r²SCAN gives wurtzite ZnSe (space group P63mc) (-1% equibiaxial strain in (11-20)) a mean lattice thermal conductivity at 300 K of 17.00 W/(m K), a lattice thermal conductivity across the c axis at 300 K of 16.90 W/(m K), a lattice thermal conductivity along the c axis at 300 K of 17.21 W/(m K) and a mean lattice thermal conductivity at 300 K with a single isotope of each element of 17.98 W/(m K). When unstrained ZnSe (F-43m) is measured, the thermal conductivity is 18 W/(m K) (300 K, CVD material), the thermal conductivity is 19 W/(m K) (300 K) and the thermal conductivity is 18 W/(m K) (polycrystal, CVD).
optB88-vdW gives Na4BaP2 (space group R-3m) a formation energy of -0.62 eV/atom.
HSE06 predicts that ordered MgS0.6Se0.2Te0.2 (space group Imm2) has a calculated band gap of 2.53 eV.
GGA-PBEsol gives In2AlNP2 (space group P3m1) a shear modulus (Hill average) of 35.95 GPa, a Young's modulus (Hill average) of 94.61 GPa, an elastic constant C11 of 137.4 GPa, an elastic constant C12 of 58.65 GPa, an elastic constant C13 of 52.37 GPa and an elastic constant C33 of 172.5 GPa.